{"compound": "RePtTi2", "space_group": "No. 123", "method": "r²SCAN", "density of states within about 0.2 eV of the Fermi level [states/eV per atom]": 0.583, "mean Fermi velocity [10⁵ m/s]": 4.034, "Drude plasma energy (mean over directions) [eV]": 4.455, "Drude plasma energy (in the basal plane) [eV]": 4.037, "Drude plasma energy (along c) [eV]": 5.190, "resistivity times mean free path, ρλ (mean over directions) [10⁻¹⁶ Ω m²]": 11.60}
{"compound": "Rb2AsPSe6", "space_group": "No. 44", "method": "MS2", "volume [Å³/atom]": 32.6}
{"compound": "SnIn2Pd2", "space_group": "No. 164", "method": "PET-MAD-S 1.6 (machine-learned potential)", "shear modulus (Hill average) [GPa]": 34.49, "Young's modulus (Hill average) [GPa]": 90.77, "elastic constant C11 [GPa]": 126.2, "elastic constant C12 [GPa]": 60.84, "elastic constant C13 [GPa]": 56.75, "elastic constant C33 [GPa]": 137.7}
{"compound": "RuInCsH6", "space_group": "No. 149", "method": "HSE06", "lowest optical phonon at the zone centre (negative if imaginary) [cm⁻¹]": 39.26}
{"compound": "chalcopyrite copper gallium selenide", "space_group": "No. 122", "system": "-0.8% [100] uniaxial strain", "method": "r²SCAN", "energy relative to the unstrained cell [meV/atom]": 0.242, "uniaxial stress, positive in tension [GPa]": -0.441}
{"compound": "Ga4NAs3", "space_group": "No. 8", "method": "r2SCAN+D4", "formation energy [eV/atom]": -0.32}
{"compound": "PbSnSi2O8", "space_group": "No. 10", "method": "PET-OMAD-S+D3(BJ) (machine-learned potential)", "lowest optical phonon at the zone centre (negative if imaginary) [cm⁻¹]": 111.4, "mean lattice thermal conductivity at 300 K [W/(m K)]": 13.70, "mean lattice thermal conductivity at 300 K with a single isotope of each element [W/(m K)]": 13.81}
{"compound": "Al2GaBN4", "space_group": "No. 82", "system": "under 4 GPa", "method": "PET-OMat-S (machine-learned potential)", "volume [Å³/atom]": 9.4}
{"compound": "InSc2YN4", "space_group": "No. 65", "system": "+1% equibiaxial strain in (001)", "method": "r²SCAN", "remark": "without LO-TO splitting", "highest zone-center phonon frequency [cm-1]": 623}
{"compound": "CsRbO", "space_group": "F-43m", "method": "PBEsol", "remark": "without LO-TO splitting", "highest zone-center phonon frequency [cm-1]": 155}
{"compound": "NiZr4Si", "space_group": "No. 97", "method": "r2SCAN+rVV10", "formation energy [eV/atom]": -0.54}
{"compound": "Ag4Mg2Ba", "space_group": "No. 139", "method": "PET-OMAD-S (machine-learned potential)", "shear modulus (Hill average) [GPa]": 21.93, "Young's modulus (Hill average) [GPa]": 57.64, "elastic constant C11 [GPa]": 91.28, "elastic constant C12 [GPa]": 44.66, "elastic constant C13 [GPa]": 26.37, "elastic constant C33 [GPa]": 89.27}
{"compound": "Bi2RbNaS4", "space_group": "No. 5", "method": "SevenNet-0 (machine-learned potential)", "volume [Å³/atom]": 30.5}
{"compound": "ScBS3", "space_group": "C2/m", "method": "PET-OMAD-S (machine-learned potential)", "remark": "without LO-TO splitting", "highest zone-center phonon frequency [cm-1]": 703}
{"compound": "Al4GaN2P3", "space_group": "No. 119", "system": "-0.8% equibiaxial strain in (001)", "method": "SG4", "remark": "without LO-TO splitting", "highest zone-center phonon frequency [cm-1]": 580}
{"compound": "CaAuAs", "space_group": "P63mc", "method": "PET-OMAD-S (machine-learned potential)", "elastic constant C44 [GPa]": 24.87, "Poisson's ratio (Hill average)": 0.266, "longitudinal speed of sound in a polycrystal [km/s]": 3.541, "transverse speed of sound in a polycrystal [km/s]": 1.998, "elastic Debye temperature [K]": 237.0}
{"compound": "SiCl3", "space_group": "No. 148", "method": "optB88-vdW", "formation energy [eV/atom]": -1.32}
{"compound": "InPd4Lu", "space_group": "No. 216", "system": "fixed LuCu4In cell", "method": "HSE06", "remark": "without LO-TO splitting", "highest zone-center phonon frequency [cm-1]": 385}
{"compound": "hawleyite (cadmium(II) sulfide)", "system": "-0.5% equibiaxial strain in (110)", "method": "WC", "volume [Å³/atom]": 24.5, "measured": "unstrained CdS (F-43m): volume 24.81 Å³/atom (diffraction)"}
{"compound": "ordered Mo0.75W0.25O3", "space_group": "No. 8", "method": "PBEsol", "volume [Å³/atom]": 14.0}
{"compound": "ordered Hf0.5Ti0.5N", "space_group": "No. 164", "method": "LAK", "density of states within about 0.2 eV of the Fermi level [states/eV per atom]": 0.324}
{"compound": "CsLiI2", "space_group": "P4/nmm", "system": "-1.5% uniaxial strain along [001]", "method": "r²SCAN", "energy relative to the unstrained cell [meV/atom]": 0.760, "uniaxial stress, positive in tension [GPa]": -0.392}
{"compound": "Al2GaBAs4", "space_group": "No. 156", "system": "fixed GaAl2BP4 cell", "method": "HISS+SOC", "calculated smallest direct gap [eV]": 1.273}
{"compound": "W3MoS4Te4", "space_group": "P3m1", "system": "-1% biaxial strain in the (0001) plane", "method": "r2SCAN+D3(BJ)", "energy relative to the unstrained cell [meV/atom]": 3.046, "mean in-plane stress, positive in tension [GPa]": -2.297}